Calculated properties

- demicheleite-(Cl) (bismuth thiochloride) in Pnma: rev-vdW-DF2 crystal density 5.92 g cm⁻³, energy relative to competing phases -35 meV per atom [expt.: density = 6.04 g/cm³ (298 K, X-ray)]
- EuO$_3$Se in P$\bar{1}$: DFT-HSE06 total magnetic moment per atom 1.40 Bohr magnetons per atom
- Cs3KPb4 in P-4n2: DFT-HSE06 computed direct band gap 1.13 eV
- AlCoSi in Pnma: a learned potential, harmonic, on a structure that the potential relaxed and DFT didn't MLIP-predicted lowest ω$_{opt}$(Γ) (< 0 if imaginary) 105 cm^-1, ML-potential frequency of the top Gamma-point phonon excluding the LO shift 458 cm^-1, phonon ω$_{min}$ over cell-doubling q (ML potential, < 0 if imaginary) 72 cm^-1, wavenumber of the largest imaginary mode from a machine-learned force field (written as negative, 0 if absent) 0 cm^-1, maximum phonon frequency (machine-learning potential) 474 cm^-1, average phonon frequency from a machine-learning interatomic potential 287 cm^-1
- BBeF$_5$ in P31c: DFT-r2SCAN crystal density 1.76 g cm⁻³, energy relative to competing phases 17 meV per atom, energy of cohesion 5.25 eV atom⁻¹
- CeFe8Ni4 in I4/mmm: DFT-PBEsol log10 of the Kondo temperature T$_K$ in K 3.9, probability of the Ce 4f⁰ configuration (Kondo model) 45 %, average 4f hybridisation strength Δ in the 3 eV window just below E$_F$ 206 meV
- EuHf(BO3)2 in R-3: DFT-r2SCAN (remark: the magnetic order is undecided) total magnetic moment per atom 0.70 Bohr magnetons per atom
- AgBr$_6$Cs$_2$Cu in C2/m: HSEsol maximum on-site magnetic moment 0.55 μB, J$_s$ 0.00 T
- K2CrCl4F2 in C2/m: r²SCAN+U formation energy -2.06 eV atom⁻¹
- F$_{15}$Ni$_3$Zn$_2$ in P1: r²SCAN+U crystal density 4.43 g cm⁻³, energy relative to competing phases 42 meV per atom
- CrF$_6$KNi in Imma: r²SCAN+U formation energy -2.83 eV atom⁻¹
- AgBa$_2$O$_6$Ta in Fm$\bar{3}$m: DFT-PBE atomic volume 14.7 Å³ per atom
- ReSTe in F$\bar{4}$3m: DFT-r2SCAN atomic volume 21.7 Å³ per atom [expt.: volume = 21.11 Å³/atom (296 K, diffraction)]
- BiTaO4 in C2/c: DFT-HSE06 computed direct band gap 4.18 eV [expt.: BiTaO4 (P-1): band gap = 2.77 eV (powder, UV-visible diffuse reflectance)]
- CaF$_6$Rb$_2$Sr in Fm$\bar{3}$m: DFT-PBE crystal density 3.42 g cm⁻³, energy relative to competing phases 23 meV per atom, energy of cohesion 4.61 eV atom⁻¹
- H$_2$MnO$_5$P$_2$ in C2: r²SCAN+U computed direct band gap 5.58 eV
- In$_2$SrTl$_2$ in I4/mmm: DFT-r2SCAN total magnetic moment per atom 0.00 Bohr magnetons per atom
- SrRuRhZn3 in P6/mmm: DFT-r2SCAN atomic volume 17.7 Å³ per atom
- disodium metasilicate (Na$_2$SiO$_3$) in Cmc2$_1$: r²SCAN0 computed direct band gap 7.22 eV, crystal density 2.70 g cm⁻³, energy relative to competing phases -53 meV per atom [expt.: density = 2.614 g/cm³]
- U3Fe4Ge4 in Immm: DFT-PBE total magnetic moment per atom 0.06 Bohr magnetons per atom
- Bi$_2$Cl$_2$F$_2$O in P$\bar{1}$, (100) surface: r²SCAN+rVV10 surface energy σ 0.19 J/m^2
- AgMgAlF6 in Pmc21: DFT-r2SCAN total magnetic moment per atom 0.00 Bohr magnetons per atom
- F$_6$KMo in Immm: r²SCAN+U computed band-gap energy 1.66 eV
- FeO$_6$Sr$_2$Ti in R$\bar{3}$m: r²SCAN+U maximum on-site magnetic moment 3.95 μB, J$_s$ 0.40 T, E(lowest non-FM order) − E(FM) 19 meV per magnetic atom
- AuPd$_8$ in I4/mmm: DFT-r2SCAN crystal density 12.70 g cm⁻³, energy relative to competing phases 7 meV per atom, energy of cohesion 4.04 eV atom⁻¹, density of states at the Fermi level 1.53 per eV per atom
- BaHgO2 in P63/mmc: DFT-r2SCAN crystal density 6.65 g cm⁻³, energy of cohesion 3.79 eV atom⁻¹
- CoFe3O6 in P-1: r²SCAN+U J$_s$ 0.11 T, E(lowest non-FM order) − E(FM) -266 meV per magnetic atom
- demicheleite-(I) (bismuth thioiodide): DD-r²SCANH with spin-orbit coupling computed band-gap energy 1.82 eV [expt.: optical gap = 1.64 eV (optical absorption)]
- Mn$_3$Pt in P$\bar{4}$m2: DFT-r2SCAN crystal density 10.25 g cm⁻³, energy of cohesion 4.31 eV atom⁻¹, density of states at the Fermi level 0.59 per eV per atom
- Cu4AsO8 in R3m: DFT-r2SCAN crystal density 5.47 g cm⁻³, energy relative to competing phases 96 meV per atom, energy of cohesion 3.91 eV atom⁻¹
- Cs$_2$FKO in P$\bar{1}$: DFT-HSE06 computed direct band gap 2.61 eV
- YPtGa2 in Cmcm: DFT-r2SCAN atomic volume 18.3 Å³ per atom